Simulation summary

Formula	Symmetry	System	Method	Volume [Å³ per atom]	lab value
triclinic Mo1 O4 Ta1	P-1	-	r2SCANh	12	-
Ru2Br5Cl13	P1	-	r2SCAN+rVV10	32	-
trigonal Li3 Lu1 Sb2	P-3m1	-	DFT-r2SCAN	21	-
orthorhombic C2 Rh1 U1	Pmmn	spin-paired calculation	DFT-r2SCAN	12	-
orthorhombic Au1 Cu1 I2	Cmme	-	DFT-r2SCAN	31	-
D019 MoIr3	-	-	DFT-r2SCAN	14	volume 14.29 Å³/atom (diffraction)
trigonal F1 Mn1 O3 P1	P-3m1	-	r2SCAN+rVV10	12	-
cubic Cl6 Cs2 Li1 W1	Fm-3m	-	r2SCAN+rVV10	26	-
fluorite-type LuH2	Fm-3m	-	DFT-PBE	11	volume 10.62 Å³/atom (diffraction)
tetragonal Cl4 Cs1 Na1 Zn1	I-4	-	r2SCANh	33	-
CdZnNI	Pnma	-	DFT-r2SCAN	23	-
tetragonal Ag2 Be6 S7	I-4m2	-	DFT-PBE	15	-